* HgZn₅Te₆ (mercury zinc telluride) (No. 8), -3% biaxial strain parallel to (100), zero out-of-plane strain: HSE06@PBE calculated minimum vertical band gap 1.845 eV
* wurtzite AlAs: HSE06@PBE calculated minimum vertical band gap 2.560 eV; vs expt.: AlAs (F-43m): smallest direct gap 3.0 eV (approximate)
* Ga₄Se₃S (No. 156), +2% strain applied along the [1-100] axis: HSE06@PBE calculated minimum vertical band gap 1.423 eV
* MgZnSi₂N₄ (No. 7), -1.2% strain applied along the [010] axis: hybrid DFT (HSE06) calculated minimum vertical band gap 5.541 eV
* LuCu₂InO₄ (lutetium copper indium oxide) (No. 164): hybrid DFT (HSE06) calculated minimum vertical band gap 2.690 eV
* Li₄AgF₅ (lithium silver fluoride) (No. 12), under biaxial strain of +1.5% in the (001) plane: HSE06@PBE calculated minimum vertical band gap 4.910 eV
* SnGeSeTe, two-dimensional structure, uniaxially strained by +3% along a shortest lattice vector, transverse dimensions unchanged: HSE06@PBE calculated minimum vertical band gap 1.213 eV
* MgPbSSe (R3m), -2.4% biaxial strain in the (11-20) plane: HSE06@PBE calculated minimum vertical band gap 1.537 eV
* SrPbHf₂O₆ (strontium lead hafnium oxide) (No. 25): DFT (PBE) calculated minimum vertical band gap 3.368 eV
* ilmenite MgSnO₃: hybrid DFT (HSE06) calculated minimum vertical band gap 4.615 eV
* cubic BaSnO3 (Pm-3m): DFT (PBEsol) calculated minimum vertical band gap 1.215 eV; vs expt.: smallest direct gap 3.1 eV (cubic perovskite, single crystal, optical transmission)
* hexagonal GeSb4Te7 (P-3m1): HSE06@PBE (remark: doubtful: the step to a band edge, which was taken from another method's bands, may not hold here) calculated minimum vertical band gap 0.256 eV